DFT results

- PbSn<sub>2</sub>O<sub>3</sub> [P4/nmm], under uniaxial strain of -1.5% in the [001] direction: rev-vdW-DF2 calculated minimum vertical band gap 1.453 eV
- Ga<sub>3</sub>PAs<sub>2</sub> [P3m1], (0001) biaxial strain, ε = +0.5%: PBE0@PBE calculated minimum vertical band gap 1.902 eV
- MgPbO3 [R3c]: HSE06 calculated minimum vertical band gap 2.064 eV
- 3R-MoS2 [R3m], +2% uniaxial strain along [0001], other dimensions held: PBE+D3(BJ) calculated minimum vertical band gap 1.792 eV
- RbBSe<sub>3</sub> [P2<sub>1</sub>/c], +1.6% (100) biaxial strain, out-of-plane dimension fixed: r2SCAN+D3(BJ) calculated minimum vertical band gap 1.999 eV
- In<sub>3</sub>AlSb<sub>2</sub>As<sub>2</sub> [C2], +1.6% (100) biaxial strain, out-of-plane dimension fixed: HSE06 calculated minimum vertical band gap 0.352 eV
- ZrTiP2Cl2, free-standing 2D crystal: HSE06 calculated minimum vertical band gap 2.507 eV
- WMoSe4 [P-6m2], +1.2% biaxial strain in the (0001) plane: HSE06 calculated minimum vertical band gap 1.696 eV [experiment: unstrained WMoSe4 (alloy, P63/mmc): smallest direct gap = 1.56 eV (optical absorption at room temperature)]
- Bi<sub>6</sub>Se<sub>2</sub>Te<sub>7</sub> [C2/m]: HSE06 calculated minimum vertical band gap 0.889 eV
- Hg<sub>2</sub>ZnTe<sub>3</sub> [C2]: PBE calculated minimum vertical band gap 0.893 eV
- ordered Cd<sub>0.25</sub>Zn<sub>0.75</sub>O [Amm2]: GW (G₀W₀@PBE) calculated minimum vertical band gap 1.146 eV [experiment: Cd0.25Zn0.75O (alloy, P63mc): band gap = 2.46 eV (film, near-band-edge luminescence)]
- Hg<sub>3</sub>Zn<sub>3</sub>SeTe<sub>5</sub> [P3m1]: r2SCAN (remark: doubtful: the gap is so narrow that the bands may be crossed or inverted) calculated minimum vertical band gap 0.134 eV